First-principles data

At the HSEsol level, Hg6Si2O7 in C2/m shows a calculated direct band gap of 2.522 eV.
At the LDA level, the (10-10) surface of As1 K1 Sn1 in No. 186 (t_film = 3.6 Å) shows a calculated direct band gap of 0.904 eV.
According to PBE, a (11-20)-oriented film of In2 P1 Sb1 (~9 Å thick ({110} of the parent cubic lattice), outermost Sb replaced by Bi) has a calculated direct band gap of 0.805 eV.
According to HSEsol, the (11-20) surface of Mg1 S3 Zn2 in No. 160 (t_film = 3.8 Å) has a calculated direct band gap of 4.362 eV.
At the HSE06 level, rutile-type silicon(IV) oxide shows a calculated direct band gap of 7.623 eV. Experimentally, it has an optical gap of 8.75 eV (single crystal, 290 K, optical absorption threshold).
According to PBEsol+D3, a sheet of rhombohedral Bi2Se3 in R-3m (3 layers) has a calculated direct band gap of 0.446 eV. In experiments on Bi2Se3 (tetradymite-type, 6 quintuple layers, R-3m), the optical gap is 0.5 eV (few layers, film, 6 layers, optical absorption).
According to r2SCAN, the (311) surface of antifluorite dimagnesium germanide (t_film = 17.3 Å) (remark: doubtful: the gap is so narrow that the bands may be crossed or inverted) has a calculated direct band gap of 0.113 eV. In the lab, bulk Mg2Ge (Fm-3m) shows a smallest direct gap of 1.64 eV.
According to r2SCAN, the (110) surface of cubic boron monophosphide (t_film = 19.2 Å) has a calculated direct band gap of 1.726 eV. As measured, BP (F-43m) has a smallest direct gap of 4.25 eV (film, photo- and electroreflectance).